Calculated properties

[DFT (PBEsol)] F₆MoSr (I4/m, tetragonal), (110) face, 8.7 Å thick film: mean distance to the nearest neighbour = 1.995 Å, distance between the film's outermost nuclei = 8.387 Å, shortest distance between two atoms = 1.854 Å
[DFT (PBEsol)] AlCu₂Pt (P4/mmm, tetragonal), point defect Cu_Pt⁰, 32-site supercell: density of states within about 0.4 eV of the Fermi level = 0.367 states/eV per atom
[BEEF-vdW] MoNb₂Ru₉ (P4/mmm, tetragonal), point defect V_Mo⁰, 48-site supercell: density of states within about 0.4 eV of the Fermi level = 1.140 states/eV per atom
[HISS] Ba₂Rh (P3̄m1, trigonal), (112̄0) face, 8.8 Å thick film: calculated band gap = 0.00 eV
[r2SCAN+D3(BJ)+SOC] AcBrFI (R3m, rhombohedral), sheet, 2 monolayers (remark: doubtful): electron affinity = 2.83 eV
[SevenNet-0 (machine-learned potential)] Ba2Hf3O8 (C2/m): shear modulus (Hill average) = 35.84 GPa, Young's modulus (Hill average) = 95.48 GPa, Poisson's ratio (Hill average) = 0.332, longitudinal speed of sound in a polycrystal = 4.461 km/s, transverse speed of sound in a polycrystal = 2.237 km/s, elastic Debye temperature = 292.1 K
[DFT (PBEsol)] germanium (I4/mmm, tetragonal): volume = 18.2 Å³ per atom [experiment: Ge (Fd-3m): volume = 22.64 Å³/atom (298 K, diffraction)]
[HSE06 hybrid DFT] tetragonal BaTiO3 (P4mm), W substituting for Ti, 1 in 8 (remark: doubtful): net spin moment of the cell = 0.500 μB, largest spin moment on one atom = 0.141 μB
[MS0] SSe₃SnZr (Pm, monoclinic), sheet, layer number N = 1 (remark: doubtful: it includes the strain energy of another functional's geometry): energy of formation = -0.89 eV per atom
[HSE06 hybrid DFT] Ag₉In₂Sr₃ (C2/m, monoclinic), point defect Al_In, 1-in-4 replacement (remark: doubtful: it includes the strain energy of another functional's geometry): substitution energy = 0.38 eV
[HSE06 hybrid DFT] AlC₂STi₄ (P6̄m2, hexagonal), (112̄0) face, 6.2 Å thick film: density of states within about 0.2 eV of the Fermi level = 0.309 states/eV per atom
[r2SCAN+D3(BJ)] AuLaSn (F4̄3m, cubic), (110) face, 9.7 Å thick film (remark: doubtful: the gap is so narrow that the bands may be crossed or inverted): calculated band gap = 0.13 eV